Compound & Symmetry & System & lab value & Theory & Remark & Result \\
\hline
InIr$_4$Y$_5$ & P4/mmm & - & - & N12 & doubtful: it includes the strain energy of another functional's geometry & ΔH$_f$ -0.69 eV/atom \\
Ir$_2$Sc$_2$O$_7$ & Fd-3m & Cr-for-Ir substitution, 1 in 8 & - & r2SCAN & - & DOS within ~0.4 eV of E$_F$ 0.307 states/eV per atom; spin polarisation near the Fermi level -44.66 %; total spin magnetic moment of the cell 2.885 μ_B; largest on-site spin moment 2.359 μ_B \\
anatase-type zirconium oxide & - & - & ZrO2 (monoclinic, P21/c): smallest direct gap = 5.3 eV (electron energy loss spectroscopy) & LDA & - & computed smallest direct gap 3.985 eV \\
InPtF$_6$ & P-1 & neutral F vacancy (site 2 of 3), 32-atom cell, from the pure elements & - & HSE06 & doubtful: it includes the strain energy of another functional's geometry & E$_{form}$ 1.30 eV \\
Zr$_2$O & P312 & neutral O vacancy (site 3 of 5), 36-atom cell & - & r2SCAN+D3(BJ) & - & DOS within ~0.4 eV of E$_F$ 0.441 states/eV per atom \\
tysonite-type bismuth fluoride & - & (0001) slab, 3.6 Å film & - & HSE06 & - & computed smallest direct gap 5.087 eV \\
In$_3$GaZn$_8$La$_3$ & P1 & far pair & - & SOGGA & - & DOS within ~0.4 eV of E$_F$ 0.425 states/eV per atom \\
Cu$_4$BaAs$_2$ & R-3m & - & - & HSE06 & doubtful: it includes the strain energy of another functional's geometry & ΔH$_f$ -0.45 eV/atom \\